Calculated properties

| Formula | Symmetry | Case | Method | Remark | Atomic volume [A^3/atom] | experiment |
|---|---|---|---|---|---|---|
| TiFe | No. 221 | - | MACE-MPA-0 (machine-learned potential) | - | 12.9 | volume 13.18 Å³/atom (diffraction) |
| SrBaTi2O6 | No. 123 | -1% biaxial strain in the (001) plane | rigid-ion Morse (force field) | - | 12.3 | - |
| GeSi4C5 | I-4 | - | PET-MAD-S 1.6 (machine-learned potential) | - | 10.7 | - |
| AuCdSi8 | No. 65 | - | PBE | - | 18.5 | - |
| ScAlN2 | P3m1 | at 20 GPa | PBEsol | - | 10.6 | - |
| CuAlTi2O6 | No. 146 | -0.75% biaxial strain in the (0001) plane | rigid-ion Morse (force field) | - | 9.4 | - |
| Mg2GeO4 | Fd-3m | - | rigid-ion Morse (force field) | - | 10.4 | volume 10.01 Å³/atom (diffraction) |
| CrSSe | No. 156 | - | rev-vdW-DF2 | - | 18.4 | - |
| 1T-platinum(IV) sulfide | No. 164 | -1.2% biaxial strain in the (0001) plane | GFN1-xTB (tight binding) | - | 16.0 | unstrained PtS2 (P-3m1): volume 18.26 Å³/atom (diffraction) |
| ordered Ta0.5Nb0.5Ru | No. 99 | at 2 GPa | PBEsol | - | 15.4 | - |
| tausonite (strontium titanium oxide) | - | started as Pm-3m | PBE | - | 12.3 | volume 11.91 Å³/atom (diffraction) |
| MnNbSi2 | P21 | -0.8% uniaxial strain along [010] | MACE-MPA-0 (machine-learned potential) | - | 14.3 | - |
| SrSnO2 | No. 99 | - | PET-OMat-S (machine-learned potential) | doubtful: it relaxed to a cell whose proportions differ from the given one's by over 8% | 18.8 | - |
| ordered Mg0.5Zn0.5O | No. 31 | -0.8% biaxial strain in the (001) plane | PET-OMat-S (machine-learned potential) | - | 12.2 | - |
| tetragonal silicon(IV) sulfide | - | - | rev-vdW-DF2 | - | 21.5 | volume 21.34 Å³/atom (diffraction) |
| GeSi11 | No. 115 | - | revPBE | - | 21.0 | - |
| VTiC2 | No. 166 | - | PBE | - | 9.5 | - |
| Ga5AlSb6 | No. 156 | - | MACE-MPA-0 (machine-learned potential) | - | 29.8 | - |
| paraelectric LiNbO3 | R-3c | +1% biaxial strain in the (11-20) plane | PET-OMat-S (machine-learned potential) | - | 11.2 | unstrained LiNbO3 (R-3c): volume 10.29 Å³/atom (diffraction) |
| Zn2InVAs4 | No. 82 | - | PET-OMAD-S (machine-learned potential) | - | 23.3 | - |
| KAuSeO6 | P312 | at 4 GPa | PBE | - | 14.3 | - |
| In2Al4As4BiP | No. 156 | at 1.5 GPa | r2SCAN | - | 24.9 | - |
| Zr2CN | R-3m | +0.5% biaxial strain in the (0001) plane | SevenNet-0 (machine-learned potential) | - | 12.8 | - |
| LiAgCl2 | No. 166 | -1.6% uniaxial strain along [1-100] | SevenNet-l3i5 (machine-learned potential) | - | 19.8 | - |
| CuPd2AuSn2 | No. 164 | - | r2SCAN | - | 17.1 | - |
| Au3In3N2Sb2 | P4mm | - | PBEsol | - | 20.1 | - |
| Nb3WSi2 | No. 5 | - | AM05 | - | 15.5 | - |
| ordered Ta0.375Nb0.625N | No. 156 | -3% biaxial strain in the (0001) plane | PBEsol | - | 10.1 | - |
| Mg4HfTiO8 | No. 17 | - | SevenNet-0 (machine-learned potential) | - | 11.5 | - |
| RbLiTa2O6 | R32 | at 10 GPa | PET-MAD-S 1.6 (machine-learned potential) | - | 11.6 | - |
| ordered Sn0.25Si0.25Ge0.5 | No. 115 | - | PET-OMat-S (machine-learned potential) | - | 25.7 | - |
| RhCu2Al3 | No. 42 | - | PBE | - | 14.2 | - |